First-principles data

According to r2SCAN, orthorhombic SrZn3Al2 [Cmmm, #65] has an enthalpy of formation of -0.3 eV atom⁻¹.
According to r2SCAN, rhombohedral Cu3AsS4 [R3m, #160] (remark: the magnetic order is undecided) has a highest magnetic moment on any atom of 0.12 Bohr magnetons, a volume magnetization μ_0M of 0.06 T, an abs(P(E_F)) of 3 % and an energy by which FM order is favored over the best competing order of 0.0 meV per magnetic atom.
According to r2SCAN, tetragonal Y5Rh2Bi [I4/mcm, #140] has an enthalpy of formation of -0.8 eV atom⁻¹.
According to HSE06, AgGePH3I2Br [Cc] has an atomic volume of 28 Å3/atom.
At the r2SCAN level, cubic Sr3Ga2V3O12 [Ia-3d, #230] shows an enthalpy of formation of -2.7 eV atom⁻¹.
At the r2SCAN level, rhombohedral Ba7LaCo3FeMo4O24 [R3m, #160] shows an atomic volume of 13 Å3/atom.
According to r2SCAN, orthorhombic LaPd2 [Pnma, #62] has an elongation of the Wulff polyhedron of 1.02, a Wulff shape flatness of 1.15, a surface area fraction of the dominant form on the equilibrium crystal shape of 23 %, a ⟨γ⟩_Wulff of 1.02 J m-2, an energy of formation for a particle 5 nanometres in size of -0.620 eV atom⁻¹ and a Wadell sphericity of the Wulff polyhedron of 0.94.
According to r2SCAN, tetragonal HfZrAs [I4/mmm, #139] has a calculated density of 9.80 g/cm3, an energy relative to the most stable decomposition products of 64 meV atom⁻¹, an energy of cohesion of 5.90 eV atom⁻¹ and a density of states at the Fermi energy of 0.50 per eV per atom.
According to r2SCAN+rVV10, LaSb2Se [P4/nmm] has a rigidity modulus of 27 GPa and an elastic modulus (E) of 70 GPa.
At the r2SCAN+rVV10, against HSE06's band edges level, a P substitutional on S in orthorhombic BSBr [Pca21, #29] shows a defect donor level below the conduction band edge of 3.80 eV, a dopant acceptor level above the VBM of 1.86 eV and a depth of the deepest CTL from the closest band edge of 1.86 eV.
At the HSE06 level, tetragonal Th13O14Te12 [I4/mmm, #139] shows a calculated lowest direct bandgap of 0.91 eV.
According to r2SCAN, orthorhombic K3GaCrN4 [Pnna, #52] has a rigidity modulus of 23 GPa and an elastic modulus (E) of 59 GPa.
At the r2SCAN level, Nb2Ni5Cu [Pmm2] shows a B_0 of 222 GPa.
According to r2SCAN, cubic Ni2BeAl [Fm-3m, #225] has a B_0 of 182 GPa.
According to r2SCAN, orthorhombic BaTb2Se4 [Pnma, #62] has an enthalpy of formation of -2.3 eV atom⁻¹.
According to r2SCAN, MgMoN2 [P-6m2] has a rigidity modulus of 193 GPa and an elastic modulus (E) of 465 GPa.
At the r2SCAN level, orthorhombic La3Pt4 [Immm, #71] shows an atomic volume of 24 Å3/atom.
At the r2SCAN+U level, cubic Mg3NiO4 [Pm-3m, #221] shows a B_0 of 175 GPa.
According to r2SCAN, cubic ordered AcGa0.5Al0.5O3(210) [Fm-3m, #225] has a surface energy per unit area of 1.4 J m-2.
According to r2SCAN, orthorhombic ScGa3O6 [Pna21, #33] has an atomic volume of 11 Å3/atom.
According to band alignment (HSE06, as a correction to r2SCAN+rVV10), the (100) surface of NaLiTe [Pnma] (against: InP) (remark: about 0.9 eV less on a face of like energy) has a ΔE_c relative to InP (HSE06, most stable surface) of 3.53 eV.
According to the RPA on the rivals' mixture (on r2SCAN's orbitals), orthorhombic Be2Al3As3Te2 [Imm2, #44] has an energy relative to the competing phase assemblage in the random-phase approximation of 42 meV atom⁻¹.
At the r2SCAN+rVV10 level, r-BN shows a total magnetic moment per atom of 0.0 Bohr magnetons per atom.
According to r2SCAN, monoclinic GaSnI4 [C2/m, #12] has a calculated lowest direct bandgap of 2.22 eV.
At the r2SCAN level, hexagonal NaSrP [P-62m, #189] (elements: metals) shows a lowest antisite pair formation energy of 0.87 eV.
At the r2SCAN level, triclinic LiGdMg6Ga8Al8O32 [P1, #1] (remark: the magnetic order is undecided) shows a highest magnetic moment on any atom of 6.77 Bohr magnetons, a volume magnetization μ_0M of 0.15 T and an energy by which FM order is favored over the best competing order of 0.0 meV per magnetic atom.
At the HSE06 level, rhombohedral Mg2TiSnO6 [R-3, #148] shows a calculated lowest direct bandgap of 5.33 eV and a calculated band gap with SOC of 5.28 eV.
According to r2SCAN+U, Bi24Cu7FeO48 [C2] has a rigidity modulus of 24 GPa and an elastic modulus (E) of 61 GPa.
At the r2SCAN+rVV10 level, the (-111) surface of MoCd8As15 [P1] shows a surface energy per unit area of 0.6 J m-2.
According to HSE06, monoclinic Li2VF6 [C2/m, #12] has a calculated lowest direct bandgap of 3.27 eV.
At the G0W0 with spin-orbit coupling level, monoclinic MgGa2Se4 [P2/m, #10] shows a calculated VBM–CBM gap of 2.7 eV. Measurements on MgGa2Se4 (defect chalcopyrite-like, tetragonal, I-4) find a band gap of 2.96 eV (powder, 300 K, UV-Vis-NIR diffuse reflectance).
At the r2SCAN level, tetragonal Zr5Ir3Au7 [I4mm, #107] shows a calculated density of 14.71 g/cm3, an energy relative to the most stable decomposition products of 50 meV atom⁻¹, an energy of cohesion of 5.59 eV atom⁻¹ and a density of states at the Fermi energy of 0.50 per eV per atom.